First-principles data

Task: estimate the HSE06 hybrid DFT result for ZrNbSi2Bi2 (space group P4mm, #99) (under uniaxial strain of -2.4% in the [001] direction).
Answer: calculated bandgap energy 0.00 eV

Q: What does PET-OMAD-S (machine-learned potential) give for tin carbide (SnC) (space group R3m, #160)?
A: The E_f is 0.75 eV per atom.

Task: estimate the DFT-LDA result for Mg2Ge2Se3Te3 (space group Cm) (+2% biaxial strain in the (001) plane, other dimensions held).
Answer: calculated bandgap energy 0.00 eV

Task: estimate the SCAN+rVV10 result for Cs2NbI6 (space group Fm-3m) (+2.4% biaxial strain in the (110) plane) (remark: doubtful: a missing or small moment may come from starting with too little spin, or none).
Answer: calculated bandgap energy 0.00 eV

Task: estimate the PBEsol+DMFT result for CoPt2Cu (space group P4/mmm, #123).
Answer: maximum long-time d-shell magnetic moment in the paramagnetic phase 1.489 Bohr magnetons, maximum instantaneous local moment of a d shell 1.864 Bohr magnetons and quasiparticle mass enhancement 2.724

Task: estimate the PET-MAD-S 1.6 (machine-learned potential) result for YAP (yttrium orthoaluminate) (+1% biaxial strain parallel to (001)).
Answer: atomic volume 10.3 Å^3/atom
When unstrained YAlO3 (P63/mmc) is measured, the volume is 12.34 Å³/atom (diffraction).

Task: estimate the r2SCAN meta-GGA result for SrNiBr6 (space group R-3, #148) (remark: doubtful: two programs disagree under PBEsol).
Answer: Voigt-Reuss-Hill Poisson ratio ν_VRH 0.375, longitudinal sound speed in the polycrystalline material 2.840 km/s, transverse elastic wave velocity in the polycrystal 1.269 km/s and Θ_D (elastic) 138.4 K

Q: What does DFT (PBEsol) give for Ba2InTe4 (space group P2_1/m, #11) (+1% biaxial strain parallel to (001))?
A: The density of states N(E) averaged over approximately E_F ± 0.4 eV is 0.086 states/eV per atom, the strain energy is 1.060 meV/atom and the average of the two in-plane principal stresses (tension taken as positive) is 0.484 GPa.

Task: estimate the Stillinger-Weber (force field) result for Cd2HgZnS4 (space group Pm, #6) (+1.5% biaxial strain parallel to (001)).
Answer: strain energy 4.004 meV/atom and average of the two in-plane principal stresses (tension taken as positive) 1.793 GPa

Task: estimate the MACE-MPA-0 (machine-learned potential) result for RbCs5As2 (space group P3m1).
Answer: frequency of the lowest Γ-point optical mode (negative values denote imaginary frequencies) 24.50 cm⁻¹

Task: estimate the SevenNet-0 (machine-learned potential) result for Au3TeO3F3 (space group R3, #146) (remark: doubtful: it relaxed to a cell whose proportions differ from the given one's by over 8%).
Answer: atomic volume 19.1 Å^3/atom

Q: What does r2SCAN meta-GGA give for Cd3SnS2Se2 (space group Pmm2) (on the lattice of Pb3SnS2Se2)?
A: The density of states N(E) averaged over approximately E_F ± 0.2 eV is 0.068 states/eV per atom.

Q: What does PET-OMat-S (machine-learned potential) give for CoNi3 (space group P4/nmm, #129)?
A: The atomic volume is 10.8 Å^3/atom.

Q: What does DFT (PBEsol) give for La2Ni3MnGa4 (space group P-4m2, #115)?
A: The density of states N(E) averaged over approximately E_F ± 0.2 eV is 0.781 states/eV per atom, the spin polarization P close to the Fermi level is 5.29 %, the modulus of rigidity (Hill average) is 27.50 GPa, the E_Hill is 75.61 GPa, the single-crystal elastic constant C11 is 143.3 GPa and the single-crystal elastic constant C12 is 64.99 GPa.

Q: What does r²SCAN-L give for Ti4CrFe3 (space group P4/mmm, #123) (remark: doubtful: it includes the strain energy of another functional's geometry)?
A: The E_f is -0.24 eV per atom.

Q: What does DFT (PBEsol) give for CsNbS2 (space group P-6m2, #187) (remark: doubtful: the gap is so narrow that the bands may be crossed or inverted)?
A: The calculated bandgap energy is 0.11 eV.

Task: estimate the SevenNet-l3i5+D3(BJ) (machine-learned potential) result for C22H2F10O2S3 (space group P-1, #2).
Answer: atomic volume 12.7 Å^3/atom
Experiment gives it a volume of 12.86 Å³/atom (150 K, diffraction).

Q: What does r2SCAN meta-GGA give for VWMoPd (space group I4mm)?
A: The density of states N(E) averaged over approximately E_F ± 0.4 eV is 0.670 states/eV per atom.

Q: What does MGGAC give for Zn4NiAgGa2 (space group P4/mmm, #123)?
A: The calculated bandgap energy is 0.00 eV.

Q: What does PBE0 give for Cd5BeSSe5 (space group P3m1, #156)?
A: The E_onset (α = 10 μm⁻¹) is 3.581 eV, the power reflection coefficient at 589 nm is 17.68 %, the 589 nm refractive index is 2.451, the optical constant k at λ = 589 nm is 0.000, the 193 nm refractive index is 2.561 and the optical constant k at λ = 193 nm is 1.474.

Task: estimate the r2SCAN meta-GGA result for Pb2FeNbO6 (space group Fm-3m) (remark: not the ground state).
Answer: E_f -1.98 eV per atom

Q: What does TM give for La2GaAl2Ge (space group P-6m2)?
A: The atomic volume is 23.3 Å^3/atom.

Task: estimate the HSE06 hybrid DFT result for TiMoN2 (space group R-3m, #166).
Answer: density of states N(E) averaged over approximately E_F ± 0.2 eV 0.344 states/eV per atom and mean Fermi velocity ⟨v_F⟩ 7.059 10⁵ m/s

Q: What does PBEsol+DMFT give for ordered Nb3Al0.5Ga0.5 (space group Pm-3, #200)?
A: The maximum long-time d-shell magnetic moment in the paramagnetic phase is 0.185 Bohr magnetons, the maximum instantaneous local moment of a d shell is 1.738 Bohr magnetons and the quasiparticle mass enhancement is 1.135.